{"compound": "Bi3Te2Se2", "space_group": "C2/m", "method": "MS-B86bl", "average DOS within approximately ±0.4 eV of the Fermi level [states/eV per atom]": 0.363}
{"compound": "InCo4Se8", "space_group": "I-4m2", "system": "P dopant on a Se site (3-fold site), 1 in 16", "method": "DFT-PBEsol", "average DOS within approximately ±0.4 eV of the Fermi level [states/eV per atom]": 0.558}
{"compound": "Y2AuSi2", "space_group": "P4/mbm", "system": "(100) surface, 6.8 Å film", "method": "r2SCAN+rVV10", "remark": "doubtful", "average DOS within approximately ±0.2 eV of the Fermi level [states/eV per atom]": 0.490}
{"compound": "Heusler InCu2Ce", "method": "DFT-HSE06", "average DOS within approximately ±0.2 eV of the Fermi level [states/eV per atom]": 0.274, "spin polarization around the Fermi energy [%]": -3.45, "highest spin moment of any atom [μ_B]": 0.958, "expt.": "ordered moment 0.4 μB (single crystal, for Ce, neutron scattering)"}
{"compound": "Pd6TiHf2Mg3", "space_group": "Cmmm", "method": "DFT-HSE06", "average DOS within approximately ±0.4 eV of the Fermi level [states/eV per atom]": 0.477}
{"compound": "SnMg4Sr2Ge3", "space_group": "P-4m2", "system": "neutral Ge-site vacancy (5-fold site), 30-atom cell", "method": "DFT-HSE06", "average DOS within approximately ±0.4 eV of the Fermi level [states/eV per atom]": 0.191}
{"compound": "(100) β-molybdenum monoboride surface", "space_group": "Cmcm", "system": "9.4 Å film", "method": "r2SCAN+SOC", "E_vac − EF [eV]": 4.38}
{"compound": "(101) GaFeHf4 surface", "space_group": "P4/mcc", "system": "8.3 Å film", "method": "DFT-HSE06", "remark": "doubtful: it includes the strain energy of another functional's geometry", "E_surf [J/m²]": 2.02}
{"compound": "(100) AgCaAsO4 surface", "space_group": "I-4", "system": "8.4 Å film", "method": "DFT-PBEsol", "E_surf [J/m²]": 0.48}
{"compound": "(001) Ni2PtCo3 surface", "space_group": "I41/amd", "system": "10.5 Å film", "method": "DFT-PBEsol", "E_vac − EF [eV]": 4.83}
{"compound": "Zn3Cd3S4Se2", "space_group": "P1", "system": "neutral Se-on-S antisite (site 1 of 2), 36-atom cell", "method": "DSH", "theoretical widest DOS gap near the Fermi level EF [eV]": 2.793, "theoretical E_LUMO − E_HOMO [eV]": 2.793}
{"compound": "RuPtO4", "space_group": "P21/c", "system": "(010) surface, 6.7 Å film", "method": "DFT-PBEsol", "E_vac − EF [eV]": 6.17}
{"compound": "Pt4MgCa2Si3", "space_group": "P-4m2", "method": "DFT-PBEsol", "average DOS within approximately ±0.4 eV of the Fermi level [states/eV per atom]": 0.511}
{"compound": "ZnMgTe2", "space_group": "Pmn21", "method": "DFT-r2SCAN", "shear modulus (VRH average) [GPa]": 18.32, "Young's modulus (Voigt–Reuss–Hill average) [GPa]": 48.12, "Hill-averaged Poisson ratio": 0.314, "polycrystalline longitudinal elastic wave velocity vl [km s⁻¹]": 3.819, "transverse elastic wave velocity in the polycrystal [km s⁻¹]": 1.990, "Debye characteristic temperature from elastic data [K]": 211.1}
{"compound": "AlAuHf", "space_group": "P31m", "system": "neutral He interstitial, 27-atom cell", "method": "DFT-HSE06", "average DOS within approximately ±0.4 eV of the Fermi level [states/eV per atom]": 0.260}
{"compound": "PtGeTe", "space_group": "Pca21", "method": "PET-MAD-S 1.6 (machine-learned potential)", "K0 [GPa]": 112}
{"compound": "(11-20) CrFrSe2 surface", "space_group": "R3m", "system": "5.8 Å film", "method": "revTPSS", "net magnetic moment μ [Bohr magnetons per atom]": 0.75}
{"compound": "Au3NiCoFe", "space_group": "Pm", "method": "EAM (force field)", "remark": "doubtful: it relaxed to a cell whose proportions differ from the given one's by over 8%", "FeCoNi4–FeCoAu4 mixing energy (Amm2 endmembers as reference) [meV atom⁻¹]": -18.12}
{"compound": "Ni2SrTeO6", "space_group": "R3", "system": "neutral Cu interstitial, 40-atom cell, from the pure elements", "method": "DFT-r2SCAN", "formation enthalpy [eV]": 2.36}
{"compound": "IrB", "space_group": "P-6m2", "system": "(11-20) surface, 13.6 Å film", "method": "DFT-HSE06", "E_vac − EF [eV]": 5.42}
{"compound": "Sc2SeS", "space_group": "R3m", "system": "(11-20) surface, 10.9 Å film", "method": "r2SCAN+rVV10", "average DOS within approximately ±0.2 eV of the Fermi level [states/eV per atom]": 0.590}
{"compound": "Ru2Ba3NaO9", "space_group": "P-3m1", "system": "Ca dopant on a Ba site (site 1 of 2), 1 in 6", "method": "DFT-HSE06", "ΔE_sub [eV]": -0.34}
{"compound": "(010) LuO2 surface", "space_group": "C2/m", "system": "5.3 Å film", "method": "MACE-MPA-0 (machine-learned potential)", "E_surf [J/m²]": 1.32}
{"compound": "Ca2ZnGa7", "space_group": "P-4m2", "system": "neutral C interstitial, 30-atom cell, from the pure elements", "method": "DFT-HSE06", "remark": "doubtful: it includes the strain energy of another functional's geometry", "formation enthalpy [eV]": 3.04}
{"compound": "Hg2CuTi-type GaCoMn2", "method": "PBEsol+SOC", "remark": "doubtful", "average DOS within approximately ±0.2 eV of the Fermi level [states/eV per atom]": 0.300, "highest spin moment of any atom [μ_B]": 2.598, "highest atom-resolved orbital moment mL in absolute value [μ_B]": 0.033}
{"compound": "Fe2Cu2Ba3O5Se2", "space_group": "I4/mmm", "system": "neutral Fe-on-Cu antisite, 28-atom cell, from the pure elements", "method": "DFT-HSE06", "remark": "not the ground state; doubtful: it includes the strain energy of another functional's geometry", "formation enthalpy [eV]": 0.44}
{"compound": "Co2FeSi2", "space_group": "Pmma", "method": "DFT-r2SCAN", "average DOS within approximately ±0.4 eV of the Fermi level [states/eV per atom]": 0.586, "spin polarization around the Fermi energy [%]": -18.07, "highest spin moment of any atom [μ_B]": 2.527}
{"compound": "InHg2CsSe4", "space_group": "I222", "system": "As dopant on a Se site, 1 in 16", "method": "DFT-HSE06", "unit-cell parameter a [Å]": 6.890, "b [Å]": 8.694, "c-axis length [Å]": 9.637, "average bond length at the dopant site (2 nearest neighbors) [Å]": 2.576, "lattice volume change on a per-atom basis [%]": 0.229}
{"compound": "Ca4AuSnN2", "space_group": "Amm2", "system": "(110) surface, 5.7 Å film", "method": "DFT (LDA)", "theoretical E_gap [eV]": 0.25}
{"compound": "GaIn3Cu4O8", "space_group": "P2/m", "system": "Cl dopant on an O site (site 3 of 4), 1 in 16", "method": "r2SCAN+D4", "remark": "doubtful: it includes the strain energy of another functional's geometry", "ΔE_sub [eV]": 3.26}
{"compound": "Cu2MgCa2", "space_group": "P-3m1", "system": "neutral N interstitial, 30-atom cell, from the pure elements", "method": "DFT-PBEsol", "remark": "doubtful", "formation enthalpy [eV]": -1.57}
{"compound": "W7TaNb", "space_group": "Fmm2", "method": "DFT-r2SCAN", "average nearest-neighbor distance around Ta (CN = 8) [Å]": 2.789}